Li₃Sb₄Y₃ (I-43d) | DFT (r2SCAN) | energy of formation: -0.85 eV per atom
TlScTe2 (R-3m) | hybrid DFT (HSE06) | calculated least direct gap: 1.22 eV | density: 6.58 g/cm³ | energy above competing phases: -57 meV/atom
Lu4N2S3 (Pnnm) | hybrid DFT (HSE06) | net moment: 0.00 μB per atom
O₅TeTl₄ (P1) | r2SCAN+rVV10 | energy of formation: -0.96 eV per atom
KCrTe2 (P-3m1) | DFT (r2SCAN) | density: 4.83 g/cm³ | energy above competing phases: -41 meV/atom | cohesive energy: 3.04 eV/atom
Br₂ClPbTl (Cmcm) | a fit to the RPA's screening (on r2SCAN's bands) | inverse range of the screening: 1.15 Å⁻¹
LiAgPb2F6 (P21/c) | hybrid DFT (HSE06) | calculated least direct gap: 4.98 eV
ClEuO₄Sb₂ (P4/mmm) | the Hubbard-I limit (on PBEsol, with multiplets scaled to measurement) | charge-transfer energy from the filled bands to the 4f shell: 2.87 eV | valence of the lanthanide in the Hubbard-I limit: 3
RuZn₂Zr₆ (P-62c) | DFT (r2SCAN) | energy of formation: -0.26 eV per atom
PbI₂ (plumbous iodide) (Cmmm) | DFT-PBE | energy of formation: -0.56 eV per atom [expt.: PbI2 (trigonal, P-3m1): formation enthalpy -175.5 kJ/mol (298 K)]
RbCaBiF6 (P-6) | DFT (r2SCAN) | volume: 14.5 Å³ per atom
MnNiO₆Te (P312) | r2SCAN+U | net moment: 0.00 μB per atom
CoHgK₂O₄ (C2) | r2SCAN+U | density: 4.99 g/cm³
MnO₆Pb₂Si (P2₁/m) | r2SCAN+U | calculated least direct gap: 1.87 eV
rhombohedral cesium trichlorogermanate | a fit to the RPA's screening (on r2SCAN's bands) | inverse range of the screening: 1.16 Å⁻¹
Mg₂Sc₃Si₄Zr (Cmcm) | DFT (r2SCAN) | volume: 18.5 Å³ per atom
Au₃KS₂ (P-3m1) | HSEsol | volume: 26.9 Å³ per atom
Cs₃FeO₅P (Cc) | r2SCAN+U | volume: 22.1 Å³ per atom
ordered Cs₀.₅Rb₁.₅S (Pmc2₁) | r2SCAN+rVV10 | energy of formation: -1.25 eV per atom
Cs₂F₇Nb₃O₅ (C2/c) | r2SCAN+rVV10 | net moment: 0.00 μB per atom
CaMg₂N₂ (calcium magnesium nitride) (P-3m1) | r2SCAN+rVV10 | volume: 13.0 Å³ per atom
Ru₂TaV (P4/mmm) | DFT-PBE | net moment: 0.00 μB per atom
BF₅Pd (P4/n), species: BF3 | DFT (r2SCAN) | mean energy to give off all its BF3 as a solid: 0.06 eV per formula unit of BF₃ | mass that it can give off as BF3: 32 %
LiMg2B (P-3m1) | DFT (r2SCAN) | volume: 17.0 Å³ per atom
AlBeGaO₄ (R3m) | DFT (r2SCAN) | energy of formation: -2.66 eV per atom
BaPtSn (Pnma) | DFT (r2SCAN) | bulk modulus: 64 GPa
CoGa₃ (P4₂/mnm) | DFT (r2SCAN) | net moment: 0.00 μB per atom
TeSe2 (P-3m1) | r2SCAN+D4 | net moment: 0.00 μB per atom
ErGaRh (Pnma) | DFT-PBE | energy of formation: -0.90 eV per atom
LiN₂W (P6₃/mmc) | DFT (r2SCAN) | shear modulus: 90 GPa | Young's modulus: 231 GPa
S₁₁SeV₆ (Pm) | r2SCAN+rVV10 | shear modulus: 30 GPa | Young's modulus: 74 GPa
NaCdAs (P63/mmc) | DFT (r2SCAN) | density: 4.80 g/cm³ | cohesive energy: 2.11 eV/atom